First-principles data

Formula	Space group	Method	Remark	Result	expt.
FeLa₂O₂S₂	Ibam	DFT (r2SCAN)	-	maximum magnetic moment on an individual atom 3.27 Bohr magnetons; net magnetization 0.00 T; E(lowest non-FM order) − E(FM) -4 meV per magnetic atom	-
CrRbBrCl₂	Ibam	r2SCAN+U+rVV10	-	maximum magnetic moment on an individual atom 3.51 Bohr magnetons; net magnetization 0.36 T; magnitude of the spin polarisation P at the Fermi energy 100 %; E(lowest non-FM order) − E(FM) 31.8 meV per magnetic atom	-
OsGd₂H₆	Fm3̄m	DFT (r2SCAN)	-	maximum magnetic moment on an individual atom 7.16 Bohr magnetons; net magnetization 1.90 T; magnitude of the spin polarisation P at the Fermi energy 18 %; E(lowest non-FM order) − E(FM) 25 meV per magnetic atom	-
OsOF3	Aem2	DFT (r2SCAN)	-	maximum magnetic moment on an individual atom 0.95 Bohr magnetons; net magnetization 0.00 T; E(lowest non-FM order) − E(FM) -234 meV per magnetic atom	-
FeMnB₂	Amm2	DFT (r2SCAN)	-	maximum magnetic moment on an individual atom 2.47 Bohr magnetons; net magnetization 1.55 T; magnitude of the spin polarisation P at the Fermi energy 19 %; E(lowest non-FM order) − E(FM) 43 meV per magnetic atom	FeMnB2 (alloy, Pnma): saturation moment per atom 0.6816 μB (magnetometry)
NiAs-type MnSe	-	DFT-PBE	-	maximum magnetic moment on an individual atom 4.04 Bohr magnetons; net magnetization 0.00 T; E(lowest non-FM order) − E(FM) -232 meV per magnetic atom	-
OsCrCa₂O₆	R3̄	r2SCAN+rVV10	-	maximum magnetic moment on an individual atom 2.20 Bohr magnetons; net magnetization 0.00 T; E(lowest non-FM order) − E(FM) -219 meV per magnetic atom	-
CrAsO₄	Cmcm	r2SCAN+U	-	maximum magnetic moment on an individual atom 2.41 Bohr magnetons; net magnetization 0.00 T; E(lowest non-FM order) − E(FM) -7 meV per magnetic atom	-
Be₂Co₃P	P3̄m1	DFT (r2SCAN)	-	maximum magnetic moment on an individual atom 0.47 Bohr magnetons; net magnetization 0.00 T; magnitude of the spin polarisation P at the Fermi energy 0.0 %; E(lowest non-FM order) − E(FM) -9 meV per magnetic atom	-
AlCrF6	Imma	DFT (r2SCAN)	-	maximum magnetic moment on an individual atom 2.39 Bohr magnetons; net magnetization 0.00 T; E(lowest non-FM order) − E(FM) -1 meV per magnetic atom	-
WCl₃	R3̄c	r2SCAN+U+rVV10	-	maximum magnetic moment on an individual atom 1.86 Bohr magnetons; net magnetization 0.00 T; E(lowest non-FM order) − E(FM) -8.8 meV per magnetic atom	-
Mn₁₃Na₁₀P₁₂	P4mm	DFT (r2SCAN)	the magnetic order is undecided	maximum magnetic moment on an individual atom 4.13 Bohr magnetons; net magnetization 0.09 T; magnitude of the spin polarisation P at the Fermi energy 14 %; E(lowest non-FM order) − E(FM) -488 meV per magnetic atom	-
RuV₂TiP₄	P2₁2₁2	DFT (r2SCAN)	-	maximum magnetic moment on an individual atom 1.20 Bohr magnetons; net magnetization 0.00 T; magnitude of the spin polarisation P at the Fermi energy 0.0 %; E(lowest non-FM order) − E(FM) -58.3 meV per magnetic atom	-
MnTlCl₃	R3̄c	r2SCAN+U	-	maximum magnetic moment on an individual atom 4.47 Bohr magnetons; net magnetization 0.00 T; E(lowest non-FM order) − E(FM) -37 meV per magnetic atom	MnTlCl3 (phase not stated): ordered moment 4.7 μB (for Mn, 4.2 K, neutron diffraction)
ZnCo₇	Im3̄m	DFT (r2SCAN)	-	maximum magnetic moment on an individual atom 2.09 Bohr magnetons; net magnetization 1.67 T; magnitude of the spin polarisation P at the Fermi energy 54 %; E(lowest non-FM order) − E(FM) 161 meV per magnetic atom	-
Pd₃Mn₄Ti₂	P4/nmm	DFT (r2SCAN)	-	maximum magnetic moment on an individual atom 3.98 Bohr magnetons; net magnetization 0.00 T; magnitude of the spin polarisation P at the Fermi energy 0.0 %; E(lowest non-FM order) − E(FM) -257 meV per magnetic atom	-
LiWO3	Cc	r2SCAN+U	the magnetic order is undecided	maximum magnetic moment on an individual atom 0.48 Bohr magnetons; net magnetization 0.23 T; magnitude of the spin polarisation P at the Fermi energy 100 %; E(lowest non-FM order) − E(FM) 3 meV per magnetic atom	-
CdI2-type TiCl₂	-	r2SCAN+U+rVV10	-	maximum magnetic moment on an individual atom 1.54 Bohr magnetons; net magnetization 0.00 T	-
AlNiLi₂O₄	P1̄	r2SCAN+U	-	maximum magnetic moment on an individual atom 0.98 Bohr magnetons; net magnetization 0.00 T; E(lowest non-FM order) − E(FM) -4 meV per magnetic atom	-
LiBeMoO3	P63mc	r2SCAN+U	-	maximum magnetic moment on an individual atom 1.08 Bohr magnetons; net magnetization 0.00 T; magnitude of the spin polarisation P at the Fermi energy 0.0 %; E(lowest non-FM order) − E(FM) -346 meV per magnetic atom	-
PtOsNp	R3m	DFT-PBE	-	maximum magnetic moment on an individual atom 3.59 Bohr magnetons; net magnetization 0.74 T; magnitude of the spin polarisation P at the Fermi energy 75 %; E(lowest non-FM order) − E(FM) 6 meV per magnetic atom	-
CuLaBaTlO₅	C2	DFT (r2SCAN)	-	maximum magnetic moment on an individual atom 0.50 Bohr magnetons; net magnetization 0.00 T; E(lowest non-FM order) − E(FM) -74.4 meV per magnetic atom	-
CoCa	P6₃/mmc	DFT (r2SCAN)	-	maximum magnetic moment on an individual atom 1.66 Bohr magnetons; net magnetization 0.00 T; magnitude of the spin polarisation P at the Fermi energy 0.0 %; E(lowest non-FM order) − E(FM) -91.1 meV per magnetic atom	-
Co₂LiNaN₂	P4̄m2	DFT (r2SCAN)	-	maximum magnetic moment on an individual atom 1.72 Bohr magnetons; net magnetization 0.00 T; magnitude of the spin polarisation P at the Fermi energy 0.0 %; E(lowest non-FM order) − E(FM) -228 meV per magnetic atom	-